| crystal | space group | case | functional | remark | result | expt. |
|---|---|---|---|---|---|---|
| (100) NiPt2Co4 surface | C2/m | 12.7 Å thin film | DFT-PBEsol | - | E_surf 2.43 J/m² | - |
| ordered Zr0.5Ti0.5N | C2/m | - | DFT (LDA) | - | near-Fermi-level density of states (DOS, window half-width ≈ 0.4 eV) 0.400 states/eV per atom | - |
| (110) ordered Cd0.5Zn0.5Te surface | I-42d | 8.9 Å thin film | HSE06@PBE | - | electron affinity χ 3.31 eV | - |
| AgPTe3 | C2/m | - | DFT-PBE | - | heat of formation 0.09 eV atom⁻¹ | - |
| beta-Sn | I41/amd | (101) surface, 14.2 Å film | PET-OMAD-S (machine-learned potential) | - | E_surf 0.45 J/m² | Sn (I41/amd): mean surface energy 0.68 J/m² (at the melting point) |
| (100) ordered Mg0.2Zn0.8S surface | Imm2 | 7.6 Å thin film | r²SCAN+D4 | - | E_vac − E_VBM 6.40 eV | - |
| Al9NbTa2 | C2/m | neutral vacant Al site (site 2 of 4), 24 atoms per supercell | DFT (LDA) | - | near-Fermi-level density of states (DOS, window half-width ≈ 0.4 eV) 0.374 states/eV per atom | - |
| (010) ordered PdSi0.5Ge0.5 surface | Pmc2_1 | 12.3 Å thin film | DFT-PBEsol | - | E_surf 1.76 J/m² | - |
| (11-20) Sn4GeSeTe4 surface | R3m | 4.3 Å thin film | AM05 | doubtful: it includes the strain energy of another functional's geometry | E_surf 0.21 J/m² | - |
| Pb2SSe | P4/nmm | (100) surface, 4.3 Å film | HSE06@PBE | - | electron affinity χ 2.99 eV | - |
| hafnium indium carbide MAX phase | - | neutral vacant C site, 32 atoms per supercell | DFT-PBE | - | near-Fermi-level density of states (DOS, window half-width ≈ 0.4 eV) 0.348 states/eV per atom | - |
| VMoH | Cm | - | AM05 | without LO-TO splitting | highest-frequency Γ mode without LO–TO splitting 1575 cm^-1 | - |
| (11-20) AlGa2P2As surface | P3m1 | 4.0 Å thin film | SCAN | - | electron affinity χ 3.68 eV | - |
| fcc cobalt | - | - | DFT-PBEsol | - | volume 10.4 Å³/atom | volume 11.13 Å³/atom (diffraction) |
| Hf2SSe2Te | P3m1 | Sb incorporated on the Te sublattice, 1/4 substitution | r²SCAN+D3(BJ) | - | substitution energy E_sub 1.49 eV | - |
| alpha-silver orthovanadate | - | - | DFT-PBEsol | - | heat of formation -1.11 eV atom⁻¹ | - |
| Si3C | P3m1 | - | Tersoff (force field) | - | volume 14.5 Å³/atom | - |
| NiCo2Ir | - | thin film exposing the (100) face, approximately 10 Å in thickness, {100}-oriented with respect to the parent tetragonal axes | DFT-PBE | - | magnetization M 1.13 μB per atom | - |
| (010) NiCoSi2 surface | Pmn2_1 | 5.1 Å thin film | DFT-r2SCAN | - | calculated band-gap energy 0.00 eV | - |
| (001) NbTi2N3 surface | Immm | 9.1 Å thin film | PET-OMat-S (machine-learned potential) | - | E_surf 2.35 J/m² | - |
| CsK3Br4 | Im-3m | - | DFT-PBE | - | static relative permittivity 14.7 | - |
| (100) ordered Sn0.5Si0.5O2 surface | P-42_1m | 9.1 Å thin film | DFT-PBE | - | E_surf 0.74 J/m² | - |
| Ni4Fe | I4/m | neutral vacant Ni site, 30-atom cell, Fe-rich growth conditions | SevenNet-0 (machine-learned potential) | - | formation enthalpy 1.25 eV | - |
| (100) SnCuAg2 surface | Pmn2_1 | 9.2 Å thin film | DFT-PBEsol | - | work function φ 4.57 eV | - |